Simulation summary

| Formula | Functional | Cell volume per atom [Å³ per atom] | experiment |
|---|---|---|---|
| cubic V<sub>3</sub>Si | LAK | 13.3 | volume 13.15 Å³/atom (diffraction) |